Calculated properties

Formula	Space group	System	Theory	Result	experiment
Ba3GeO	Pm-3m	fixed Ba3SiO cell	HSE06 hybrid DFT	theoretical band gap 0.00 eV	unstrained Ba3GeO (orthorhombic inverse perovskite, Pnma): band gap 0.58 eV (ceramic, 300 K, diffuse reflectance)
AlPd2Pt	Fmmm	-	r2SCAN-L	theoretical band gap 0.00 eV	-
RuLiCs2C6N6	Fm-3m	-	HSE12	largest spin moment on one atom 0.792 μB	-
Hf4Se7Te	P3m1	-1.5% biaxial strain in the (0001) plane	vdW-DF-cx	density of states within about 0.4 eV of the Fermi level 0.179 states/eV per atom	-
Pt7Co	I4/mmm	biaxially strained by +0.8% in the (001) plane	SOGGA	net moment 0.45 μB per atom	-
AlAgMg2Te4	I-42m	-1.5% (100) biaxial strain, out-of-plane dimension fixed	BEEF-vdW	mean electron mass 0.15 electron masses	-
orthorhombic BaSi2	-	+1.5% (010) biaxial strain, out-of-plane dimension fixed	PET-OMAD-S+D3(BJ) (machine-learned potential)	energy relative to the unstrained cell 2.943 meV/atom; mean in-plane stress, positive in tension 1.155 GPa	-
NaHSe	P4/nmm	-	SevenNet-l3i5+D3(BJ) (machine-learned potential)	volume 21.1 Å³ per atom	-
TiW2Al5	P4/mmm	+1% uniaxial strain along [110]	HSE06 hybrid DFT	theoretical band gap 0.00 eV	-
ordered Sn0.2Si0.8	I-4m2	biaxially strained by -1% in the (001) plane	r2SCAN meta-GGA	strain normal to the (001) plane 0.756 %	-
AlMg3Ba4	P4/mmm	-	r2SCAN meta-GGA	volume 40.3 Å³ per atom	-
Li4SnSiS6	P1	+3% uniaxial strain along [100]	PBEsol+D3	volume 20.2 Å³ per atom	-